formula, space group, system, method, remark, result, lab value
Ag₂Ga, P2/m, -, MS0, -, calculated bandgap 0.0 eV, -
YbCeSe₃ (100), Cmcm, film thickness 6.0 Å, BEEF-vdW, 4f levels left out, calculated E_g^dir 0.246 eV, -
Ca₂RuH₆ (111), Fm3̄m, film thickness 12.3 Å, HSE06, -, calculated bandgap 3.9 eV, -
Ga2Se2Te, I41md, "Cr substituting for Ga, 1 in 16", r2SCAN+rVV10, -, total spin moment m_s of the cell 3 Bohr magnetons; maximum spin magnetic moment on a single atom 3.022 Bohr magnetons, -
nordenskiöldine (CaB₂SnO₆), -, -, PBEsol, -, formation energy from the elements -2.5 eV/atom, -
YPt₃As (100), I4mm, film thickness 8.0 Å, r²SCAN, -, WF 4.0 eV, -
BaCa₂MgSnSiO₈, P3, -, r²SCAN, -, average electron effective mass 0.54 mₑ, -
BaTiO3, Amm2, "Ce substituting for Ba, 1 in 6", OFR2, doubtful: it includes the strain energy of another functional's geometry, energy of substitution -0.5 eV, -
Sc₂RuNi, Fm3̄m, "Lu-on-Sc substitution, sublattice concentration 1/16", r2SCAN+SOC, -, energy of substitution 0.3 eV, -
AcZnPO (100), P4/nmm, film thickness 18.3 Å, mBEEF, doubtful: it includes the strain energy of another functional's geometry, specific surface energy 0.8 J m-2, -
NbW₂S₄Te₂, Cm, "freestanding sheet, 1 ML", r2SCAN+rVV10, -, DOS within ~0.2 eV of E_F 0.351 states/eV per atom, -
Ti₃PdNi₂ (110), P4/mmm, film thickness 7.9 Å, PBEsol, -, WF 4.0 eV, -
Cr₂RhN (112̄0), R3m, film thickness 5.4 Å, r²SCAN, doubtful, WF 4.4 eV, -
Ta3Au2, I4/mmm, "(001) surface, 15.2 Å film", LDA, doubtful: it includes the strain energy of another functional's geometry, specific surface energy 2.1 J m-2, -
LiCaAs (001), Pnma, film thickness 3.9 Å, r²SCAN, -, CBM depth below vacuum 1.6 eV, -
Fe3As, P63/mmc, "(0001) surface, 6.3 Å film", LDA, doubtful: it includes the strain energy of another functional's geometry, specific surface energy 1.9 J m-2, -
Cu₂Sb₂S₅, -, "Ti-on-Sb substitution in a sheet, sublattice concentration 1/8", PET-MAD-S 1.6 (machine-learned potential), "doubtful: the cells may differ in a second way, such as a distortion that only some of them made, so their differences needn't come from the stated change", energy of substitution -4.1 eV, -
LaTaSi₃, -, "(112̄0) slab, thickness: approx. 9 Å, indexing: ordered cell, substitution: Ga for outermost Si", rev-vdW-DF2, -, calculated bandgap 0.0 eV, -
LiCaBi, Pnma, -, r2SCAN+D3(BJ)-ATM, -, calculated E_g^dir 0.854 eV, -
ordered Ga₀.₇₅Al₀.₂₅N, Pmm2, -, B3LYP, -, calculated largest spacing between adjacent energy levels near the Fermi level 4.019 eV; calculated energy gap between occupied and unoccupied states 4.019 eV, "Ga0.75Al0.25N (alloy, P63mc): band gap = 3.95 eV (film, 106 nm, 300 K, spectroscopic ellipsometry)"
Zr₃S₃Se₂Te, P3m1, -, r2SCAN+SOC, -, DOS within ~0.4 eV of E_F 0.236 states/eV per atom, -
AgTeO₃, P2₁/m, "Zn-on-Ag substitution (3-fold site), Zn doping level: 25%", r²SCAN, -, a-axis length 5.351 angstrom; lattice parameter b 7.536 angstrom; c lattice constant 6.929 angstrom; avg. dopant–NN distance (3 neighbors) 1.984 angstrom; lattice volume change on a per-atom basis 0.110 %, -
Pt₅GaBi, P4/mmm, "Pb-on-Bi substitution, sublattice concentration 1/4", HSEsol, -, DOS within ~0.4 eV of E_F 0.248 states/eV per atom, -
Pt₄GaSi, P4/mmm, -, MS-PBEl, -, DOS within ~0.4 eV of E_F 0.190 states/eV per atom, -
PtBiSe (001), P2₁3, film thickness 12.9 Å, r²SCAN, -, DOS within ~0.2 eV of E_F 0.303 states/eV per atom, -
Sc₂In₃AlN₆, P31m, "As-on-N substitution (next to 3 In and 1 Sc), sublattice concentration 1/18", r²SCAN, -, a-axis length 6.091 angstrom; c lattice constant 5.514 angstrom; avg. dopant–NN distance (4 neighbors) 2.483 angstrom; lattice volume change on a per-atom basis 3.498 %, -
Sr₄In₂Ga (101̄1), R3̄m, film thickness 9.5 Å, r²SCAN, -, DOS within ~0.2 eV of E_F 1.250 states/eV per atom, -
FePt₂ (101̄0), P6̄2m, film thickness 6.4 Å, HSE06, -, WF 5.0 eV, -
MnPt2Sn4, R-3m, "(10-11) surface, 11.1 Å film", HSE06, doubtful: it includes the strain energy of another functional's geometry, specific surface energy 0.8 J m-2, -
Au2InGa2, P63/mmc, "neutral Au vacancy, 30-atom cell, from the pure elements", r²SCAN, -, formation energy E_f 1.4 eV, -
In4Ga2Te3Se3, Cm, -, HSE06+D3, -, V/N 31 Å³ per atom, -
FePd2Ni5, I4/mmm, "neutral Ni vacancy (next to 4 Fe and 8 Ni), 32-atom cell, from the pure elements", PBEsol, -, formation energy E_f 2.0 eV, -